Computed values

double perovskite Ba$_2$MgMoO$_6$ by HSE06 → theoretical least direct gap 3.52 eV, theoretical band gap with spin-orbit coupling 3.46 eV; vs experimental value: band gap = 2.7 eV (powder, diffuse reflectance)
Sr4TiN4 (space group P-1) by HSE06 → theoretical least direct gap 2.14 eV, theoretical band gap with spin-orbit coupling 1.96 eV, density 4.59 g/cm³, energy above competing phases -6 meV/atom
silicon monoselenide (space group Cmc2$_1$) by HSE06 → theoretical least direct gap 0.99 eV, theoretical band gap with spin-orbit coupling 0.90 eV
Tl2HfBr6 (space group R-3) by HSE06 → theoretical least direct gap 4.10 eV, theoretical band gap with spin-orbit coupling 3.96 eV
As$_4$Si$_3$ (space group P$\bar{4}$3m), non-spin-polarized by r2SCAN → theoretical least direct gap 0.78 eV
defect chalcopyrite cadmium thiogallate (space group I$\bar{4}$) by HSE06 → theoretical least direct gap 3.27 eV, theoretical band gap with spin-orbit coupling 3.24 eV, density 3.90 g/cm³, energy above competing phases -30 meV/atom; vs experimental value: smallest direct gap = 3.44 eV (direct, optical absorption), band gap = 3.44 eV (298 K, direct; nature of gap disputed, absorption), density = 4.03 g/cm³ (defect chalcopyrite)
CaHNaO$_4$Si (space group P2$_1$) by HSE06 → theoretical least direct gap 6.29 eV
SbB3O6 (space group C2) by HSE06 → theoretical least direct gap 5.85 eV
Hg3Cd8HfSe12 (space group P1) by HSE06 → theoretical least direct gap 1.29 eV
Ba$_5$O$_2$Sb$_2$ (space group Ima2) by HSE06 → theoretical least direct gap 1.69 eV
Ag$_2$BaS$_2$ (space group P$\bar{3}$m1) by HSE06 → theoretical least direct gap 2.00 eV, theoretical band gap with spin-orbit coupling 1.98 eV
PbCd2I6 (space group R-3) by HSE06 → theoretical least direct gap 3.55 eV
Ca$_2$O$_8$Sn$_3$ (space group C2/m) by HSE06 → theoretical least direct gap 4.59 eV
IPrTe (space group Pmmn) by HSE06+D3 (remark: 4f levels left out) → theoretical least direct gap 2.07 eV, theoretical band gap with spin-orbit coupling 1.80 eV
Ag$_3$F$_{14}$Zr$_2$ (space group P$\bar{1}$) by HSE06 → theoretical least direct gap 2.92 eV
titanite-type AlCaO$_5$Ta by HSE06 → theoretical least direct gap 5.69 eV, theoretical band gap with spin-orbit coupling 5.57 eV, density 5.38 g/cm³, energy above competing phases -7 meV/atom
AlInNa$_2$S$_4$ (space group I$\bar{4}$) by HSE06+D3 → theoretical least direct gap 3.89 eV, theoretical band gap with spin-orbit coupling 3.89 eV, density 2.84 g/cm³, energy above competing phases 60 meV/atom
Rb2SnAs2 (space group Ibam) by HSE06 → theoretical least direct gap 1.87 eV, theoretical band gap with spin-orbit coupling 1.58 eV
chalcopyrite MgSiP2 (space group I-42d) by r2SCAN → theoretical least direct gap 1.62 eV; vs experimental value: band gap = 2.34 eV (chalcopyrite, UV-vis-NIR transmittance)
Al$_2$Cu$_2$SSe$_3$ (space group C2) by HSE06 → theoretical least direct gap 2.46 eV, density 4.43 g/cm³, energy above competing phases 5 meV/atom
yttrium(III) selenide (space group Ia$\bar{3}$) by HSE06 → theoretical least direct gap 2.66 eV, density 4.75 g/cm³, energy above competing phases 16 meV/atom; vs experimental value: Y2Se3 (Fddd): density = 5.13 g/cm³
Rh2O3 (space group Pbcn) by r2SCAN → theoretical least direct gap 0.98 eV; vs experimental value: Rh2O3 (III, Pbca): band gap = 1.2 eV
As$_4$CdIn$_4$Se (space group Cm) by HSE06 → theoretical least direct gap 0.51 eV
AgCuGaInTe$_4$ (space group I$\bar{4}$) by r2SCAN → theoretical least direct gap 0.53 eV
copper(I) tetracyanoborate (space group P$\bar{4}$3m) by r2SCAN+rVV10 → theoretical least direct gap 3.61 eV
γ-GeSe$_4$Sr$_2$ by HSE06 → theoretical least direct gap 2.70 eV, theoretical band gap with spin-orbit coupling 2.59 eV; vs experimental value: band gap = 2.0 eV (optical)
Ge3As2Se6 (space group R-3m) by HSE06 → theoretical least direct gap 0.59 eV, theoretical band gap with spin-orbit coupling 0.52 eV
ammonium tin tribromide (space group Pnma) by HSE06 → theoretical least direct gap 3.53 eV
BCuHg$_2$Se$_4$ (space group I$\bar{4}$2m) by HSE06 → theoretical least direct gap 0.85 eV, theoretical band gap with spin-orbit coupling 0.74 eV
calcium bismuth tantalate (space group Cmc2$_1$) by HSE06 → theoretical least direct gap 4.27 eV
Na2Sn4O9 (space group P-3c1) by HSE06 → theoretical least direct gap 3.46 eV
AgGaSe$_3$Zn (space group I$\bar{4}$2d) by HSE06+D3 → theoretical least direct gap 1.66 eV, theoretical band gap with spin-orbit coupling 1.58 eV, density 5.69 g/cm³, energy above competing phases 14 meV/atom